Simulation summary

Q: What does r²SCAN give for GaAlB2P4 (Amm2, #38)?
A: The calculated bandgap energy is 1.0 eV.

Q: What does PBEsol give for In2B4As3Bi3 (P3m1, #156)?
A: The cell volume per atom is 22 Å3/atom.

Task: estimate the LAK result for BaPt3Cu2 (P6/mmm, #191).
Answer: heat of formation -0.6 eV/atom

Task: estimate the r²SCAN result for In5P4Sb (Cm) (+2% uniaxial strain along [100]).
Answer: lowest optical phonon frequency at Γ (imaginary shown as negative) 44.67 cm-1

Task: estimate the MACE-MPA-0 (machine-learned potential) result for Ca2Si3 (Immm, #71).
Answer: heat of formation -0.4 eV/atom

Task: estimate the MS-PBEl result for Mn2CoSn (F-43m) (+1% biaxial strain in the (111) plane) (remark: doubtful: the run may have ended in a false, metastable or unconverged electronic or spin state).
Answer: net magnetization 2.2 Bohr magnetons per atom
When unstrained Mn2CoSn (F-43m) is measured, the saturation moment per atom is 0.745 μB (polycrystal, 5 K, SQUID).

Q: What does vdW-DF-cx give for ZrRh2 (Fd-3m)?
A: The cell volume per atom is 16 Å3/atom.

Q: What does r²SCAN give for Ni3Al2Sn (P-3m1, #164)?
A: The density of electronic states g(E) within roughly 0.2 eV on either side of the Fermi level is 0.307 states/eV per atom.